Calculated properties

Ni<sub>7</sub>PtAl<sub>4</sub> intermetallic (Pm, no. 6) by MACE-MPA-0 (machine-learned potential) → average volume per atom 12 Å3/atom
Hg3Zn4Te7 (R3m), -3% biaxial strain in the (0001) plane by BEEF-vdW → average volume per atom 32 Å3/atom
InTi<sub>3</sub>Bi<sub>5</sub> intermetallic (P6/mmm, no. 191) by PET-OMat-S (machine-learned potential) → average volume per atom 28 Å3/atom
perovskite SrVO<sub>3</sub> by DFT-PBEsol (remark: doubtful) → average volume per atom 11 Å3/atom; vs experiment: volume 11.32 Å³/atom (diffraction)
Pb<sub>2</sub>TeSe<sub>6</sub> (C2/m, no. 12) by rev-vdW-DF2 → average volume per atom 28 Å3/atom
Y<sub>3</sub>Pd intermetallic (Cmcm, no. 63), at 6 GPa by DFT-PBEsol → average volume per atom 24 Å3/atom
Ag<sub>2</sub>HfS<sub>2</sub>Se (C2/m, no. 12), +1% uniaxial strain along [010] by DFT-PBEsol → average volume per atom 22 Å3/atom
NaGaCl<sub>3</sub>Br (Cm, no. 8), -1.2% uniaxial strain along [010] by PET-OMAD-S (machine-learned potential) → average volume per atom 30 Å3/atom
ScTe (P63/mmc), -1% biaxial strain in the (0001) plane by DFT (LDA) → average volume per atom 23 Å3/atom; vs experiment: unstrained ScTe (P63/mmc): volume 24.71 Å³/atom (293 K, diffraction)
Ag<sub>4</sub>CuIn<sub>3</sub> intermetallic (P3m1, no. 156), -0.8% biaxial strain in the (11-20) plane by DFT-r2SCAN → average volume per atom 19 Å3/atom
CsAuTe (cesium gold telluride) (Cmcm, no. 63) by N12 → average volume per atom 44 Å3/atom; vs experiment: CsAuTe (Pmma): volume 39.55 Å³/atom (diffraction)
SrIr<sub>4</sub>P<sub>3</sub> (strontium iridium phosphide) (P4/mmm, no. 123) by PET-OMat-S (machine-learned potential) → average volume per atom 17 Å3/atom
Co<sub>3</sub>Ga<sub>2</sub>In<sub>2</sub> intermetallic (R-3m, no. 166) by DFT-PBEsol → average volume per atom 15 Å3/atom
ordered W<sub>0.375</sub>Mo<sub>0.625</sub> (Imm2, no. 44) by DFT-PBEsol → average volume per atom 15 Å3/atom
In<sub>2</sub>NAs (R3m, no. 160) by DFT-r2SCAN → average volume per atom 22 Å3/atom
TaW<sub>3</sub>S<sub>4</sub>Te<sub>4</sub> (Pm, no. 6) by rev-vdW-DF2 → average volume per atom 22 Å3/atom
CoPt<sub>2</sub>AgAl<sub>4</sub> intermetallic (Pmmm, no. 47) by DFT-HSE06 (remark: doubtful: it relaxed to a cell whose proportions differ from the given one's by over 8%) → average volume per atom 14 Å3/atom
Zr<sub>3</sub>TaNb<sub>8</sub> intermetallic (R3m, no. 160), -0.5% biaxial strain in the (10-10) plane by DFT-HSE06 → average volume per atom 19 Å3/atom
UOS (P4/nmm, no. 129) by DFT-PBEsol → average volume per atom 15 Å3/atom; vs experiment: volume 16.48 Å³/atom (diffraction)
ordered Sr<sub>2</sub>InZn<sub>3</sub>Sn<sub>1.5</sub>Ge<sub>2.5</sub> (Fmm2, no. 42), +0.75% biaxial strain in the (001) plane by DFT-r2SCAN → average volume per atom 23 Å3/atom
C10H12Cl2AgN4O2 (P-1), at 3 GPa by rVV10 → average volume per atom 9 Å3/atom
Ni<sub>3</sub>GeSe<sub>4</sub> (Amm2, no. 38) by DFT-r2SCAN → average volume per atom 20 Å3/atom
CaSnTeO<sub>6</sub> (P312, no. 149), +1% uniaxial strain along [1-100] by DFT-PBEsol → average volume per atom 14 Å3/atom
NbIr (P4/mmm), -2% uniaxial strain along [001] by PET-OMAD-S (machine-learned potential) → average volume per atom 15 Å3/atom; vs experiment: unstrained NbIr (P4/mmm): volume 15.66 Å³/atom (diffraction)